PBE0@PBE predicts that hexagonal germanium dioxide has a calculated lowest direct bandgap of 6.133 eV. Experimentally, it has a band gap of 6.6 eV (hexagonal, quartz type).

DFT-LDA gives LiVO2 (space group I41/amd) an electronic DOS in a window of about ±0.4 eV centered on the Fermi energy of 0.564 states/eV per atom and a highest spin moment of any atom of 1.405 μB.

DFT (PBE) gives NaBiHf2O6 (space group P4mm) an average volume per atom of 14.3 A^3/atom.

DFT-LDA predicts that an ultrathin sheet of Cd2AsI (at the lattice parameters of Cd2AsBr) (remark: doubtful) has an electron affinity of 3.72 eV.

AM05 gives titanium dioxide (space group Pca21) (at the lattice parameters of HfO2) a calculated band-gap energy of 1.89 eV. As measured, unstrained TiO2 (phase not stated) has a band gap of 3.0 eV (298 K).

r2SCAN meta-GGA gives MgCd3Cu2O6 (space group P3m1) (-0.8% biaxial strain in the (0001) plane) a length of lattice vector a of 3.534 Å, a cell length c of 14.95 Å, a crystal density of 6.002 g/cm^3, an average nearest-neighbor distance of 2.049 Å, a smallest first-neighbour distance of copper of 1.857 Å and a largest Cu–ligand distance in the first coordination shell of 2.174 Å.

r²SCAN+rVV10 predicts that an ultrathin sheet of vanadium(III) oxybromide has a highest spin moment of any atom of 1.882 μB.

MACE-MPA-0 (machine-learned potential) gives ZrNiSi2 (space group Pmn21) (under biaxial strain of -1.6% in the (001) plane) an E_strain of 6.099 meV/atom and a mean in-plane normal stress in the tension-positive convention of -4.333 GPa.

DFT-LDA predicts that alpha-Ga4GeO8 has a calculated band-gap energy of 2.22 eV.

DFT (PBEsol) predicts that GaAl5P3As3 (space group P3m1) (under biaxial strain of -1% in the (0001) plane) (remark: without LO-TO splitting) has a highest phonon wavenumber at q = 0 (without LO–TO splitting) of 459 cm^-1.

DFT (PBE) gives InGaNSb (space group R3m) (under biaxial strain of +2.4% in the (10-10) plane) an average volume per atom of 23.0 A^3/atom.

PBE0 gives hafnium titanate (space group Pnc2) a calculated band-gap energy of 5.50 eV. As measured, HfTiO4 (orthorhombic, Pbcn) has an optical gap of 3.42 eV (nanostructure, nanocrystalline sputtered film, allowed indirect transition, optical transmission).

r2SCAN meta-GGA gives YBiO4 (space group I41/amd) an electron band mass of 0.27 m_0.

DFT-LDA predicts that Cs2Pb2Cl3Br3 (space group Cm) has a frequency of the lowest Γ-point optical mode (negative values denote imaginary frequencies) of -27.66 cm^-1.

DFT-LDA gives an ultrathin sheet of antimony telluride (in-plane uniaxial ε = +1%, ⊥ shortest lattice translation) a calculated band-gap energy of 0.73 eV.

SCAN gives α-Sn (space group Fd-3m) an average volume per atom of 35.3 A^3/atom. Experiment gives it a volume of 34.19 Å³/atom (diffraction).

LDA (VWN) predicts that cubic rubidium germanium iodide (at a pressure of 1.5 GPa) has a calculated band-gap energy of 0.33 eV.

DFT (PBE) predicts that InGaAs2 (space group Cm) has an energy per atom referenced to the Cm-ordered phase with 61% unlike pairs of 10.45 meV/atom.

r2SCAN meta-GGA predicts that Sr2IrO2S2 (space group I4/mmm) has an electronic DOS in a window of about ±0.2 eV centered on the Fermi energy of 0.420 states/eV per atom, a spin polarization around the Fermi energy of -69.97 % and a highest spin moment of any atom of 0.603 μB.

PET-OMat-S (machine-learned potential) predicts that Fe6PtNi5 (space group P4/mmm) (+0.8% uniaxial strain along [110]) has an E_strain of 0.305 meV/atom and a stress along the uniaxial loading direction (positive for tension) of 1.037 GPa.

HSE06@PBE gives Ga2AlSbAs2 (space group I-4m2) a calculated lowest direct bandgap of 0.752 eV.

PET-OMat-S+D3(BJ) (machine-learned potential) predicts that InAlAsSb (space group P3m1) (+1% axial strain in the [11-20] direction) (remark: without LO-TO splitting) has a highest phonon wavenumber at q = 0 (without LO–TO splitting) of 300 cm^-1.

SevenNet-l3i5 (machine-learned potential) predicts that boron nitride (space group P-6m2) (remark: doubtful: it includes the strain energy of another functional's geometry) has an energy relative to the P63/mmc phase of 4.48 meV/atom.

MACE-MPA-0 (machine-learned potential) gives RuCo2PtSi8 (space group P4/mmm) an average volume per atom of 14.2 A^3/atom.

DFT (PBE) gives HfNiGe2Si2 (space group F222) a length of lattice vector a of 5.024 Å, a b-axis lattice constant of 8.165 Å, a cell length c of 9.193 Å, a crystal density of 7.726 g/cm^3 and an average nearest-neighbor distance of 2.685 Å.

rSCAN gives Sr2RuO2S2 (space group Imm2) (+2% biaxial strain in the (001) plane) (remark: doubtful: the average over energy may be far from the value at the Fermi level itself, and can even change the other way) an electronic DOS in a window of about ±0.2 eV centered on the Fermi energy of 0.547 states/eV per atom.

r2SCAN meta-GGA gives Pb2TiSnO6 (space group Pmm2) an electron band mass of 0.37 m_0.

r2SCAN meta-GGA predicts that TiV2NbSi8 (space group Pmm2) (under biaxial strain of +2% in the (001) plane) has a length of lattice vector a of 3.532 Å, a b-axis lattice constant of 3.627 Å, a cell length c of 13.13 Å, a crystal density of 4.616 g/cm^3, an average nearest-neighbor distance of 2.508 Å and a smallest first-neighbour distance of silicon of 2.402 Å.

DFT (PBEsol) gives HfSi (space group Cmmm) a crystal density of 10.13 g/cm^3, an average nearest-neighbor distance of 2.720 Å, a length of lattice vector a of 3.868 Å, a b-axis lattice constant of 4.579 Å, a cell length c of 3.824 Å and a mean bond length between the Hf site and its 12 nearest neighbours of 2.900 Å. Measurements on HfSi (Pnma) find a density of 10.28 g/cm³ (X-ray).

DFT (PBE) gives PtNi3Si4 (space group P21) (+3% axial strain in the [001] direction) a largest Si–ligand distance in the first coordination shell of 2.860 Å and a mean strain normal to the load axis of -1.156 %.

DFT (PBE) predicts that ScTaFe4 (space group P-3m1) has a length of lattice vector a of 4.869 Å and a cell length c of 7.952 Å.

DFT (PBE) predicts that NbP (space group I41md) (+0.75% biaxial strain in the (001) plane) (remark: without LO-TO splitting) has a highest phonon wavenumber at q = 0 (without LO–TO splitting) of 378 cm^-1. Measurements on unstrained NbP (I41md) find a highest zone-centre phonon of 391 cm⁻¹ (single crystal, Raman at room temperature).